formula & symmetry & case & expt. & theory & remark & result \\
\hline
CuF$_3$ (copper trifluoride) & C2/m & under biaxial strain of -1.6% in the (001) plane & - & PET-OMat-S+D3(BJ) (machine-learned potential) & - & strain energy per atom 2.608 meV per atom; mean in-plane stress (negative in compression) -2.087 GPa \\
TiVAl$_2$ & P4/mmm & - & - & PBEsol & - & ρλ figure of merit for basal-plane transport 10.70 10⁻¹⁶ Ω m²; ρ$_{0λ}$ along c 10.12 10⁻¹⁶ Ω m² \\
RbHgScF$_6$ & P312 & - & - & SevenNet-0 (machine-learned potential) & - & enthalpy of formation -2.85 eV/atom \\
LiSr$_2$CuO$_4$ & P4/mmm & - & - & r2SCAN & - & density ρ 4.883 g/cc; mean nearest-neighbour distance 2.075 Å; a-axis length 5.541 Å; c 3.430 Å; average Cu-site bond length (4 nearest neighbors) 1.867 Å \\
Hf$_2$TaNbN$_4$ & P3m1 & - & - & rev-vdW-DF2 & doubtful: it includes the strain energy of another functional's geometry & enthalpy of formation -1.71 eV/atom \\
WO2Cl2 & Pmc21 & - & - & LDA & - & softest optical mode frequency at q = 0 (negative if unstable) -31.57 1/cm \\
WMoPt$_2$ & P4/mmm & - & - & PBEsol & - & B$_0$ 314 GPa \\
RbLi2YCl6 & R-3 & +5.4% shear strain between [0001] and [1-100] & - & HSE06 & - & calculated lowest direct bandgap 6.838 eV; strain energy per atom 1.296 meV per atom; shearing stress 0.259 GPa \\
zinc-blende gallium(III) antimonide & F-43m & - & Knoop hardness = 4.5 GPa, longitudinal speed of sound = 4.26 km/s (298 K), transverse speed of sound = 2.52 km/s, Debye temperature = 265 K (bulk value) & PBEsol & - & hardness (Vickers, empirical estimate) 4.681 GPa; polycrystalline longitudinal elastic wave velocity v$_l$ 4.091 km s⁻¹; transverse elastic wave velocity in the polycrystal 2.359 km s⁻¹; elastic Debye temperature θ$_D$ 255.2 K \\
Ga2AlAsSe3 & Cm & - & - & HSE06 & - & enthalpy of formation -0.71 eV/atom \\
Hf2ZrSSe5 & Cm & - & - & r²SCAN+D3(BJ) & without LO-TO splitting & highest Γ-point phonon frequency 294 1/cm \\
3R-niobium(IV) sulfide & R3m & - & - & optB86b-vdW & - & volume 19.2 Å³/atom \\